DFT results

PBE+U predicts that Ba3Ir2CrO9 (space group P63/mmc) has a formation energy of -2.25 eV per atom.

PBE predicts that Sr3HfSn2O9 (space group P4/mmm) has a volume of 14.0 Å³ per atom.

PET-OMAD-S+D3(BJ) (machine-learned potential) predicts that SnMo3S5Se3 (space group P3m1, trigonal) has a formation energy of -0.70 eV per atom.

PBE+D3(BJ) gives 2H epsilon-gallium selenide (under uniaxial strain of +2.4% in the [11-20] direction) a volume of 24.7 Å³ per atom. Measurements on unstrained GaSe (P-6m2) find a volume of 24.14 Å³/atom (diffraction).

LDA predicts that alpha-pentatantalum trisilicide (-1% biaxial strain parallel to (001)) has a theoretical band gap of 0.00 eV. Experimentally, unstrained Ta5Si3 (I4/mcm) has a band gap of 0 eV (metallic, no gap).

SevenNet-0 (machine-learned potential) predicts that AgLaMg6 (space group Amm2, orthorhombic) (1.5 GPa) has a volume of 23.7 Å³ per atom.

PBEsol gives Al2Ni (space group P-3m1, trigonal) a volume of 13.5 Å³ per atom.

rev-vdW-DF2 gives Ga2PdLa (space group Cmmm, orthorhombic) (9 GPa) a volume of 19.8 Å³ per atom.

PBEsol gives ordered Mg0.5Zn0.5O (space group R3m, rhombohedral) (-2.4% biaxial strain parallel to (0001)) a volume of 11.5 Å³ per atom.

PBEsol gives AgW (space group Cmmm, orthorhombic) (remark: doubtful) a density of states within about 0.2 eV of the Fermi level of 0.631 states/eV per atom and a mean Fermi velocity of 5.789 10⁵ m/s.

PET-OMAD-S (machine-learned potential) gives tetragonal indium monotelluride (-2.25% strain along the [110] axis, no transverse cell relaxation) an energy relative to the unstrained cell of 2.089 meV/atom and a uniaxial stress, positive in tension of -1.004 GPa.

PBE gives YGaAl2O6 (space group R32) (+3% biaxial strain in the (0001) plane) a lattice constant a of 5.322 Å, a lattice constant c of 27.00 Å, a density of 4.644 g/cm³, a mean distance to the nearest neighbour of 1.980 Å, a shortest distance from O to its first shell of neighbours of 1.917 Å and a longest distance from O to its first shell of neighbours of 2.452 Å.

PBE gives aluminum tantalate (AlTaO4) (space group Cmc2_1, orthorhombic) (+1.5% biaxial strain parallel to (001)) a theoretical band gap of 3.04 eV.

PBE predicts that YSc3N (space group Pm-3m, cubic) has a lowest optical phonon at the zone centre (negative if imaginary) of 161.3 cm⁻¹.

SCAN predicts that NbP (space group I41md) (-1% uniaxial strain along [001]) has a theoretical band gap of 0.00 eV. Experiment gives unstrained NbP (I41md) a band gap of 0 eV (a metal, no gap).

WC gives Zn3Cd3SSe5 (space group P3m1, trigonal) a hole mass (harmonic mean over directions) of 0.328 m_e.

SevenNet-0 (machine-learned potential) predicts that ordered PtNi3Ge0.5Si3.5 (space group Pm, monoclinic) has a shear modulus (Hill average) of 37.08 GPa, a Young's modulus (Hill average) of 102.9 GPa, a Poisson's ratio (Hill average) of 0.387, a longitudinal speed of sound in a polycrystal of 5.024 km/s, a transverse speed of sound in a polycrystal of 2.157 km/s and an elastic Debye temperature of 307.3 K.

SevenNet-l3i5+D3(BJ) (machine-learned potential) predicts that LaBiAl2O6 (space group P4/nbm) has a volume of 10.8 Å³ per atom.

PBEsol predicts that lutetium niobate (LuNbO4) (space group P-4m2, tetragonal) has a hole mass (harmonic mean over directions) of 1.459 m_e.

PBEsol predicts that TaHfN2 (space group P-6m2, hexagonal) (2 GPa) has a lattice constant a of 3.009 Å, a lattice constant c of 5.500 Å, a density of 14.92 g/cm³, a mean distance to the nearest neighbour of 2.202 Å, a shortest distance from Hf to its first shell of neighbours of 2.243 Å and a longest distance from Hf to its first shell of neighbours of 2.243 Å.

mBJ predicts that Zn2Cd3MgTe6 (space group P3m1, trigonal) (ε_biax = +2% in the (0001) plane, all other strains zero) has a theoretical band gap of 1.94 eV.

PBEsol gives D022-Ga3Ti a volume of 15.4 Å³ per atom. In the lab, Ga3Ti (I4/mmm) shows a volume of 15.67 Å³/atom (diffraction).

LDA gives an ultrathin sheet of vanadium disulfide (VS2) (uniaxial ε = -1.5% along the shortest lattice translation) a magnetic moment of 0.00 μB per atom.

PBE gives A15 niobium-tin (space group Pm-3n, cubic) (3 GPa) a density of states within about 0.2 eV of the Fermi level of 1.428 states/eV per atom.